Q: What does B3LYP give for orthorhombic yttrium orthoferrite (Pnma) (remark: without LO-TO splitting)?
A: The top optical phonon is 635 cm-1.

Q: What does PBEsol, Reuss's bound at 300 K, on the crystal relaxed again in that give for hafnium germanate (I4_1/a)?
A: The bulk modulus is 221 GPa.
In the lab, it shows a bulk modulus of 242 GPa.

Task: estimate the vdW-DF3-opt2 result for lead germanate (P3).
Answer: lattice constant a 10.270 Å and lattice constant c 10.737 Å
Experiment gives it a = 10.19, c = 10.624 Å (ferroelectric, trigonal P3).

Task: estimate the rVV10 result for cubic spinel cadmium chromite (remark: in its own antiferromagnetic order).
Answer: net moment 0.00 μB/atom

Q: What does r²SCAN+D4 give for rock salt tin(II) telluride?
A: The bulk modulus is 46 GPa.
When SnTe (Fm-3m) is measured, the bulk modulus is 43.5 GPa (cubic, 300 K).

Task: estimate the B3LYP result for W5Si3-type pentavanadium trisilicide.
Answer: volume 13.0 Å³/atom
Experiment gives it a volume of 13.21 Å³/atom (diffraction).

Q: What does HSEsol give for Ag2MoI4O14 (C2/c)?
A: The calculated band gap is 3.29 eV.

Task: estimate the an optimally tuned hybrid with spin-orbit coupling result for beta-gallium(II) sulfide (P6_3/mmc) (using the r2SCAN-rVV10 relaxed structure).
Answer: calculated least direct gap 3.20 eV
Measurements on it find a smallest direct gap of 3.05 eV (hexagonal).

Task: estimate the rVV10 result for LiNO3 (R-3c).
Answer: lattice constant a 4.696 Å and lattice constant c 14.955 Å
Experiment gives it a = 4.692, c = 15.22 Å.

Task: estimate the rev-vdW-DF2 result for HgTlCl3 (Pnma).
Answer: lattice constant a 9.099 Å, lattice constant b 4.332 Å and lattice constant c 14.079 Å
Experimentally, it has a = 9.16, b = 4.355, c = 14.04 Å (powder X-ray diffraction, on the paper's own axes).

Q: What does revTPSS give for KAl3S2O14H6 (R-3m)?
A: The bulk modulus is 53 GPa.

Task: estimate the DFT-PBEsol result for In2Li2SiSe6 (Cc).
Answer: volume 24.9 Å³/atom
As measured, it has a volume of 25.07 Å³/atom (296 K, diffraction).

Task: estimate the PBE+D3 result for galena (lead(II) sulfide).
Answer: highest phonon at Γ with LO-TO splitting 210 cm⁻¹ and LO phonon at Γ 210 cm⁻¹
In experiments on PbS (Fm-3m), the zone-centre LO phonon is 223 cm⁻¹ (cubic).

Q: What does DFT-r2SCAN give for CaTi2O4-type magnesium chromite?
A: The lattice constant a is 2.841 Å and the lattice constant c is 9.669 Å.
When it is measured, a = 2.851, b = 9.489, c = 9.679 Å (powder, X-ray diffraction, on the paper's own axes).

Task: estimate the BEEF-vdW result for scheelite-type PWO (I4_1/a).
Answer: isotropic shear modulus 23.3 GPa, isotropic Young's modulus 62.0 GPa, isotropic Poisson's ratio 0.331, elastic constant C11 95.6 GPa, elastic constant C12 54.1 GPa and elastic constant C13 43.6 GPa

Task: estimate the BEEF-vdW result for lithium metasilicate (Cmc2_1).
Answer: lattice constant a 9.444 Å, lattice constant b 5.429 Å and lattice constant c 4.738 Å
In experiments on Li2SiO3 (Cmc21), a = 9.394, b = 5.404, c = 4.649 Å (298 K, diffraction, on the paper's own axes).